Calculated properties

Al3B2Sb5 (space group Imm2, no. 44) was studied in DFT (r2SCAN) (remark: without LO-TO splitting), where its maximum zone-center phonon frequency (no LO-TO splitting) equals 529 1/cm.

Within DFT (r2SCAN), Cu2ZnSnSe4 (space group I-42m, no. 121) (remark: without LO-TO splitting) is found to have a maximum zone-center phonon frequency (no LO-TO splitting) of 228 1/cm. Measurements on Cu2ZnSnSe4 (I-4) find a highest zone-centre phonon of 236 cm⁻¹ (powder, Raman).

Zr4TiZn (space group P4/mmm) was studied in DFT (r2SCAN) (remark: without LO-TO splitting), where its maximum zone-center phonon frequency (no LO-TO splitting) equals 217 1/cm.

La3GaO (space group Pm-3m, no. 221) was studied in DFT (r2SCAN) (remark: without LO-TO splitting), where its maximum zone-center phonon frequency (no LO-TO splitting) equals 366 1/cm.

Within r2SCAN+D3(BJ), CdI2-type HfSe2 (uniaxially strained by -2.4% along [11-20]) (remark: without LO-TO splitting) is found to have a maximum zone-center phonon frequency (no LO-TO splitting) of 228 1/cm.

Within MEAM (force field), TiNi5 (space group Cmmm, no. 65) (remark: without LO-TO splitting) is found to have a maximum zone-center phonon frequency (no LO-TO splitting) of 342 1/cm.

Pb2MgSn2S5 (space group R-3m) (on the lattice of Pb2CdSn2S5) was studied in DFT (PBEsol) (remark: without LO-TO splitting), where its maximum zone-center phonon frequency (no LO-TO splitting) equals 266 1/cm.

IrRh2Ga3 (space group P4/mmm, no. 123) was studied in DFT (PBEsol) (remark: without LO-TO splitting), where its maximum zone-center phonon frequency (no LO-TO splitting) equals 249 1/cm.